{"formula": "trigonal MoTiN2", "sg": "P-3m1", "case": "(10-10) face, 12.2-Å-thick slab", "xc": "rVV10", "vacuum work function [eV]": 4.44}
{"formula": "BaSiN2", "sg": "Cmce", "case": "(001) surface, 3.8 Å film", "experiment": "bulk BaSiN2 (Cmce): band gap = 4.1 eV (powder, diffuse reflectance)", "xc": "HSE06@PBE", "calculated Eg^dir [eV]": 2.313}
{"formula": "rhombohedral Sn2TiSe6", "sg": "R-3", "case": "two-dimensional (2D) nanosheet, 1L", "xc": "rev-vdW-DF2", "vacuum work function [eV]": 6.05}
{"formula": "tetragonal AlCu2Ag2", "sg": "I4mm", "xc": "GGA-PBEsol", "C33 [GPa]": 139.8, "C44 [GPa]": 75.15, "νH": 0.366, "speed of sound (longitudinal, polycrystalline) [km s⁻¹]": 4.554, "transverse sound velocity vt of the polycrystalline aggregate [km s⁻¹]": 2.095, "Debye temperature derived from elastic moduli [K]": 290.7}
{"formula": "Ge2N2O", "sg": "Cmc21", "case": "(010) surface, 11.7 Å film", "xc": "GGA-PBE", "electron affinity χ [eV]": 4.89}
{"formula": "fcc nickel", "case": "(111) face, 10.2-Å-thick slab", "experiment": "Ni (Fm-3m): mean surface energy = 1.9 J/m²", "xc": "EAM (force field)", "surface energy [J/m2]": 1.44}
{"formula": "GeSiO4", "sg": "Pmmm", "case": "neutral Si-on-Ge antisite (site 2 of 2), 36-atom cell", "xc": "GGA-PBEsol", "calculated largest energy gap near the Fermi level [eV]": 3.006, "calculated energy of the lowest unoccupied state relative to the highest occupied state [eV]": 3.006}
{"formula": "trigonal ZnMgO2", "sg": "P3m1", "case": "neutral oxygen vacancy (site 5 of 6), 36-site supercell", "experiment": "ZnMgO2 (alloy, P63mc): band gap = 4.5 eV (film)", "xc": "HSE06@PBE", "calculated largest energy gap near the Fermi level [eV]": 1.929, "calculated energy of the lowest unoccupied state relative to the highest occupied state [eV]": 1.929}
{"formula": "cubic YAg", "sg": "Pm-3m", "case": "neutral silver vacancy, 32-site supercell", "xc": "r2SCAN meta-GGA", "electronic density of states near the Fermi level (within about 0.4 eV) [states/eV per atom]": 0.734}
{"formula": "TiS2", "sg": "P-3m1", "case": "sheet, 2 layers", "xc": "DFT-LDA", "vacuum work function [eV]": 6.08}
{"formula": "trigonal NiCoFe", "sg": "P3m1", "xc": "GGA-PBE", "electronic density of states near the Fermi level (within about 0.2 eV) [states/eV per atom]": 0.972, "⟨vF⟩ [10⁵ m/s]": 2.665, "DOS spin polarization near EF [%]": -66.87, "highest spin moment of any atom [μB]": 2.628}
{"formula": "Ta4As3P", "sg": "C2", "case": "Sb substituting for As (site 2 of 2), 1 in 12", "xc": "GGA-PBE", "ΔE_sub [eV]": 1.68}